DFT results

When WMo2ReSe8 (space group Pmm2) is calculated with PBE+D3(BJ), the theoretical band gap is 0.00 eV.
When trigonal HfZr₂S₆ (space group No. 164) (biaxial ε_∥ = -3.6%, (10-10) plane) is calculated with PET-MAD-S 1.6 (machine-learned potential), the atomic volume is 18.6 Å³/atom.
When tetragonal Ga₂AlP₃ (space group No. 119) (at a pressure of 4 GPa) is calculated with PBE, the atomic volume is 19.9 Å³/atom.
When rock salt LiH (uniaxially strained by +1% along [111]) is calculated with LDA, the strain energy E_s is 0.174 meV/atom and the uniaxial stress (+ tensile, − compressive) is 1.080 GPa.
We ran rev-vdW-DF2 on hexagonal BN (space group No. 187) (biaxial ε_∥ = -0.8%, (0001) plane) and found that its strain energy E_s is 4.057 meV/atom and its average of the two in-plane principal stresses (tension taken as positive) is -9.069 GPa.
When monoclinic Ge₃SSeTe (space group No. 8) (uniaxially strained by +1.6% along [001]) is calculated with PET-OMAD-S (machine-learned potential), the atomic volume is 23.3 Å³/atom.
We ran WC on BaNi2GeSn (space group I4mm) and found that its N(E) within ~0.2 eV of E_F is 0.673 states/eV per atom.
When Cu4In3Sn (space group Pmm2) (+2.4% uniaxial strain along [001]) is calculated with LDA, the N(E) within ~0.2 eV of E_F is 0.306 states/eV per atom.
We ran PET-OMat-S (machine-learned potential) on rhombohedral AlB₄N₄P (space group No. 160) and found that its atomic volume is 8.0 Å³/atom.
When cubic Pt₂Si (space group No. 225) is calculated with r²SCAN, the bulk modulus K is 230 GPa.
We ran PBE+U on LiCuVO4 (space group Imma) and found that its atomic volume is 10.8 Å³/atom. In the lab, it shows a volume of 10.26 Å³/atom (diffraction).
We ran HSE06 on cubic RuBiO₃ (space group No. 221) and found that its magnetic moment per atom is 0.22 μ_B/atom.
We ran PBE on tetragonal RuAl₂ (space group No. 139) (at a pressure of 12 GPa) and found that its lowest zone-center optical phonon frequency (negative if imaginary) is 279.5 1/cm.
We ran PBEsol on orthorhombic TiNbSiGe (space group No. 25) (biaxial ε_∥ = -1%, (001) plane) and found that its atomic volume is 15.3 Å³/atom.
We ran PBE+D3(BJ) on monoclinic GaAl₂BN₄ (space group No. 8) and found that its lowest zone-center optical phonon frequency (negative if imaginary) is 117.8 1/cm.
When AuTe2I (space group Pmma) (+2.4% biaxial strain in the (001) plane) is calculated with PET-OMat-S (machine-learned potential), the atomic volume is 33.1 Å³/atom. Measurements on unstrained AuTe2I (Pmma) find a volume of 30.24 Å³/atom (diffraction).
We ran PBE on hexagonal TiSiC₂ (space group No. 186) (uniaxially strained by -0.8% along [0001]) and found that its theoretical minimum direct energy gap is 1.035 eV.
When tetragonal ZnMnNiO₄ (space group No. 95) is calculated with PBE+U, the magnetic moment per atom is 0.14 μ_B/atom. As measured, ZnMnNiO4 (spinel, Fd-3m) has a saturation moment per atom of 0.124 μB.
We ran PBEsol on rhombohedral InGaN₂ (space group No. 166) (at a pressure of 16 GPa) and found that its atomic volume is 10.3 Å³/atom.
When tetragonal CoNi₆Al (space group No. 123) is calculated with PET-OMat-S (machine-learned potential), the atomic volume is 11.0 Å³/atom.
When trigonal Nb₂S₂SeTe (space group No. 156) (in the Mo₂S₂SeTe lattice) is calculated with PBE, the theoretical band gap is 0.00 eV.
When trigonal In₄Ga₄SSe₇ (space group No. 156) is calculated with PET-OMAD-S+D3(BJ) (machine-learned potential), the polycrystalline shear modulus in the Voigt-Reuss-Hill approximation is 20.35 GPa, the E_Hill is 51.63 GPa, the elastic stiffness coefficient c11 is 82.78 GPa, the elastic stiffness coefficient c12 is 29.50 GPa, the elastic stiffness coefficient c13 is 17.37 GPa and the elastic stiffness coefficient c33 is 52.68 GPa.
When tetragonal AgCuSe (space group No. 129) is calculated with PBEsol, the E_f is -0.05 eV per atom.
When hexagonal ZrN (space group No. 194) is calculated with PBEsol, the N(E) within ~0.2 eV of E_F is 0.266 states/eV per atom, the Fermi-surface average of v_F is 4.945 10⁵ m/s, the polycrystalline shear modulus in the Voigt-Reuss-Hill approximation is 157.3 GPa, the E_Hill is 394.1 GPa, the elastic stiffness coefficient c11 is 505.0 GPa and the elastic stiffness coefficient c12 is 148.0 GPa. Experiment gives ZrN (cubic rocksalt, Fm-3m) a shear modulus of 157 GPa. Experiment gives ZrN (fcc, Fm-3m) a Young's modulus of 510 GPa.
When trigonal TiMoN₂ (space group No. 156) is calculated with LDA (remark: doubtful: it includes the strain energy of another functional's geometry), the E_f is -1.09 eV per atom.
We ran MACE-MPA-0 (machine-learned potential) on InVO4 (space group Cmmm) (at 15 GPa) and found that its atomic volume is 10.9 Å³/atom. When InVO4 (Cmcm) at ambient pressure is measured, the volume is 13.53 Å³/atom (diffraction).
We ran WC on tetragonal SiGe (space group No. 119) and found that its E_f is 0.25 eV per atom.
When Pt2Ru2GeSi3 (space group Pm) (+1.5% biaxial strain in the (001) plane) is calculated with PBEsol, the average of the two in-plane principal stresses (tension taken as positive) is 4.437 GPa.
We ran PBE on trigonal Pb₂ZnS₃ (space group No. 156) and found that its orientationally averaged effective hole mass (harmonic average) is 0.711 mₑ.
When scheelite HfGeO₄ (biaxial ε_∥ = -1.5%, (001) plane) is calculated with PET-OMAD-S+D3(BJ) (machine-learned potential), the strain energy E_s is 7.224 meV/atom and the average of the two in-plane principal stresses (tension taken as positive) is -7.768 GPa.
We ran PBE on NaAlSi₂O₆ jadeite (biaxial ε_∥ = -1.5%, (001) plane) (remark: doubtful) and found that its orientationally averaged effective hole mass (harmonic average) is 2.921 mₑ.
When wurtzite AlN (space group P63mc) (+0.8% biaxial strain in the (11-20) plane) is calculated with PBEsol (remark: without LO-TO splitting), the top zone-centre optical mode is 705 1/cm. Measurements on AlN (F-43m) find a highest zone-centre phonon of 646 cm⁻¹ (film, infrared spectroscopic ellipsometry).